orthorhombic Rb(ClO4)Ne in Cmcm
functional: r2SCAN meta-GGA
density: 2.63 g/cm³
energy above competing phases: 53 meV/atom
cohesive energy: 2.52 eV/atom

monoclinic Cr2NbWO8 in Cm
functional: r2SCAN meta-GGA
formation energy: -2.47 eV per atom

orthorhombic TmNi2Sn in Pnma
functional: r2SCAN meta-GGA
density: 9.57 g/cm³
energy above competing phases: 83 meV/atom
states at Fermi level: 0.41 per eV per atom

hexagonal Ti2Pb2C in P63/mmc
functional: r2SCAN meta-GGA
shear modulus: 40.2 GPa
Young's modulus: 101 GPa

monoclinic K2Tl2Ni3Cl10 in C2/m
functional: r2SCAN+U
volume: 24.9 Å³ per atom

orthorhombic KNiPO4·H2O in Pmn21
functional: r2SCAN+U+rVV10
net magnetic moment: 0.00 μB per atom

tetragonal Ac2Ti2As2O3 in I4/mmm
functional: r2SCAN meta-GGA
energy above competing phases: 4 meV/atom
states at Fermi level: 0.21 per eV per atom

orthorhombic EuRhGa2 in Cmcm
functional: r2SCAN meta-GGA
density: 8.27 g/cm³
energy above competing phases: 36 meV/atom
cohesive energy: 4.03 eV/atom
states at Fermi level: 0.75 per eV per atom

orthorhombic TiMoOBr7 in Fmm2
functional: DFT (PBE)
formation energy: -1.05 eV per atom

cubic NiP (nickel monophosphide) in Fm-3m
functional: DFT (PBE)
formation energy: -0.20 eV per atom

tetragonal FeO2 (iron dioxide) in P42/mnm
functional: r2SCAN meta-GGA
volume: 9.8 Å³ per atom
experimental value: FeO2 (P1): volume 14.21 Å³/atom (diffraction)

tetragonal Mn3CP in I4/mcm
functional: r2SCAN meta-GGA
net magnetic moment: 0.29 μB per atom

tetragonal SrNiSn3 in I4mm
functional: r2SCAN meta-GGA
theoretical band gap: 0.00 eV
experimental value: band gap 0 eV (a metal, no gap)

rhombohedral Li2RuCdSn in R3m
functional: r2SCAN+rVV10
volume: 16.6 Å³ per atom

cubic ScOs2Ge in Fm-3m
functional: r2SCAN meta-GGA
formation energy: -0.16 eV per atom

orthorhombic BaBiO2I in Cmcm
functional: r2SCAN with spin-orbit coupling
spin splitting at the valence edge in r2SCAN: 0.000 meV
Rashba coefficient of the valence edge in r2SCAN: 0.00 eV Å
spin splitting at the conduction edge in r2SCAN: 0.000 meV
Rashba coefficient of the conduction edge in r2SCAN: 0.00 eV Å
valley splitting of the valence edge in r2SCAN: 0.000 meV